When Li2AuIn [F-43m] is calculated with r2SCAN+rVV10, the atomic volume is 17 Å³/atom. In the lab, it shows a volume of 16.90 Å³/atom (diffraction).
We ran SCAN on Ti2PtPdCu2Al2 [P-4m2] and found that its atomic volume is 14 Å³/atom.
When In$_{2}$Ga$_{3}$AsSb$_{4}$ [No. 160] is calculated with DFT-LDA, the atomic volume is 29 Å³/atom.
We ran rVV10 on rock-salt PbSe [Fm-3m] (at 6 GPa) and found that its atomic volume is 28 Å³/atom. In the lab, PbSe (Fm-3m) at ambient pressure shows a volume of 28.67 Å³/atom (298 K, diffraction).
When HfCuGaAl [Pmmm] is calculated with r2SCAN meta-GGA, the atomic volume is 16 Å³/atom.
When AgAlTe2 [I-42d] (at 4 GPa) is calculated with HSE06 hybrid DFT, the atomic volume is 29 Å³/atom. As measured, AgAlTe2 (I-42d) at ambient pressure has a volume of 29.31 Å³/atom (diffraction).
We ran BLYP on PtPd [No. 194] and found that its atomic volume is 16 Å³/atom.
We ran r2SCAN+SOC on TiCrRu5Ir [Amm2] (at a pressure of 8 GPa) and found that its atomic volume is 13 Å³/atom.
When BaNiCu2 [R-3m] is calculated with DFT (PBEsol), the atomic volume is 20 Å³/atom.
When La$_{3}$Cd$_{2}$ [No. 139] is calculated with HISS, the atomic volume is 33 Å³/atom.
We ran EAM (force field) on PdCu$_{2}$ [No. 12] and found that its atomic volume is 13 Å³/atom.
We ran r2SCAN meta-GGA on Cu$_{2}$Ga$_{3}$ [No. 164] (+1.5% strain applied along the [0001] axis) and found that its atomic volume is 15 Å³/atom.